Calculated properties

At the DFT (LDA) level, Ta2O5 (tantalum oxide) (space group Cm) shows a cell volume per atom of 12.5 Å³/atom. When Ta2O5 (Pmmm) is measured, the volume is 12.73 Å³/atom (diffraction).

At the optB88-vdW level, ordered HgS0.5Te0.5 (space group R3m) (+1.5% uniaxial strain along [11-20]) shows a cell volume per atom of 32.3 Å³/atom.

According to DFT (PBE), Mg3ZnO4 (space group R-3m) (+1% uniaxial strain along [0001]) has a cell volume per atom of 9.8 Å³/atom.

According to DFT (LDA), NaFeO2 (sodium iron oxide) (space group R-3m) has a cell volume per atom of 9.0 Å³/atom. Measurements on NaFeO2 (Pna21) find a volume of 13.60 Å³/atom (diffraction).